DFT results

In6Sb3Te2Se [C2/m] by r2SCAN+SOC => mean atomic volume 28.2 A^3/atom
K2NaCaF6 [Fm-3m], pressurized to 6 GPa by optB88-vdW => mean atomic volume 15.0 A^3/atom
Ba4SSe3 [Pmmm] by r2SCAN+D3(BJ)-ATM => mean atomic volume 35.3 A^3/atom
Sr2SeF2 [I4/mmm] by DFT-r2SCAN => mean atomic volume 20.7 A^3/atom
In4Se3S [Cm] by BEEF-vdW => mean atomic volume 32.1 A^3/atom
KScIn2I5Cl [P1] by PET-MAD-S 1.6 (machine-learned potential) => mean atomic volume 42.2 A^3/atom
AuCu4Pd [F-43m] by DFT-r2SCAN => mean atomic volume 13.0 A^3/atom
Sc2CS [R-3m] by DFT (LDA) => mean atomic volume 14.3 A^3/atom
Fr2AsCl5 [I4mm] by DFT-r2SCAN => mean atomic volume 36.9 A^3/atom
Gd3InO [P-4m2] by DFT-HSE06 => mean atomic volume 22.7 A^3/atom
Hf4InAl [P-6m2] by SOGGA11 => mean atomic volume 21.8 A^3/atom
Ag2HgGeTeSSe2 [P1] by SG4 => mean atomic volume 25.8 A^3/atom
1T-HfS2 [P-3m1] by PET-OMat-S+D3(BJ) (machine-learned potential) => mean atomic volume 21.5 A^3/atom
NiAs-type PdTe, -0.5% (0001) biaxial strain by PET-OMat-S (machine-learned potential) => mean atomic volume 21.9 A^3/atom; vs experimental value: unstrained PdTe (P63/mmc): volume 21.17 Å³/atom (diffraction)
GaVO4 [Cmcm] by vdW-DF-C09 => mean atomic volume 11.5 A^3/atom
BaZn2AlGe [Fmm2] by vdW-DF3-opt2 => mean atomic volume 21.7 A^3/atom
PNO [P-4] by PET-OMAD-S (machine-learned potential) => mean atomic volume 12.7 A^3/atom
Hg3ZnS3Te [R3m] by DFT-PBEsol => mean atomic volume 25.8 A^3/atom
Zr2Ge [I4/mcm] by DFT-r2SCAN => mean atomic volume 20.0 A^3/atom
CdHgSTe [Pmm2] by Hartree-Fock+SOC => mean atomic volume 32.4 A^3/atom
Nb10ReNi [I4/mmm] by DFT (LDA) => mean atomic volume 16.4 A^3/atom
Mg2Hg4Se5Te [P3m1] by r2SCAN+SOC => mean atomic volume 29.3 A^3/atom
galena (PbS) [Fm-3m], -1% biaxial strain in the (111) plane by DFT (LDA) => mean atomic volume 24.8 A^3/atom; vs experimental value: unstrained PbS (Fm-3m): volume 25.86 Å³/atom (120 K, diffraction)
Pb3CdS2Se2 [R3m], -3% uniaxial strain along [11-20] by DFT-HSE06 => mean atomic volume 26.6 A^3/atom